Calculated properties

We ran r²SCAN on silver palladium oxide (Ag2PdO2) (space group Immm, no. 71) and found that its mean atomic volume is 13.3 Å³ per atom. In experiments on it, the volume is 13.56 Å³/atom (diffraction).
When In2Si4O11 (space group P-1, no. 2) is calculated with HSE06+D3, the mean atomic volume is 14.9 Å³ per atom.
We ran PBEsol on NiSiP2 (space group P-4m2, no. 115) ((001) plane strained biaxially by +0.5%) and found that its mean atomic volume is 16.6 Å³ per atom.
When the Co-Pd compound CoPd (space group R-3m, no. 166) (at p = 9 GPa) is calculated with r2SCAN-L, the mean atomic volume is 12.7 Å³ per atom.
We ran PBEsol on Pb4Zr3TiO12 (space group P4/mmm) (at 2 GPa) and found that its mean atomic volume is 13.5 Å³ per atom.
We ran PBEsol on rubidium tantalum chloride (RbTaCl6) (space group C2/m, no. 12) (remark: doubtful: it relaxed to a cell whose proportions differ from the given one's by over 8%) and found that its mean atomic volume is 28.3 Å³ per atom.
We ran PBEsol on the Ba-Ca-Pb compound BaCaPb (space group Pnma, no. 62) (at p = 3 GPa) and found that its mean atomic volume is 34.4 Å³ per atom.
When Bi7PS12 (space group Pm, no. 6) is calculated with r2SCAN+D3(BJ), the mean atomic volume is 24.6 Å³ per atom.